rSCAN run on HfSbCl (P3m1, #156), isolated sheet, 3 layers finished: computed band gap = 0.00 eV
DFT-PBEsol run on ordered LiTa0.5Nb0.5O3 (R-3, #148) finished: unit-cell parameter a = 5.166 Å, unit-cell edge length c = 13.72 Å
MACE-MPA-0 (machine-learned potential) run on HfTiCN (R3m, #160), V_C^{0} defect, 28-atom cell, from the pure elements finished: formation energy = 1.65 eV
BLYP run on rhombohedral Al4C3 (remark: doubtful: it includes the strain energy of another functional's geometry) finished: formation energy = -0.38 eV per atom [expt.: formation enthalpy -51.6 kcal/mol (298 K)]
DFT-PBEsol run on zirconium titanium vanadium nitride (Zr2Ti2VN5) (Imm2, #44), (010) surface, 6.5 Å film finished: γ_surf = 1.43 J/m²
DFT-PBE run on IrCuAl4 intermetallic (I422, #97) finished: D(E) averaged from about 0.2 eV below to about 0.2 eV above E_F = 0.385 states/eV per atom
DFT (LDA) run on cobalt nickel silicide (CoNi2Si6) (P-3m1, #164), (11-20) surface, 7.6 Å film (remark: doubtful: it includes the strain energy of another functional's geometry) finished: γ_surf = 1.80 J/m²
HSE06@PBE run on Ga3Te2Se (Cm, #8) finished: computed band gap = 1.26 eV [expt.: Ga3Te2Se (alloy, C2/m): band gap 1.78 eV (nanostructure, room-temperature photoluminescence)]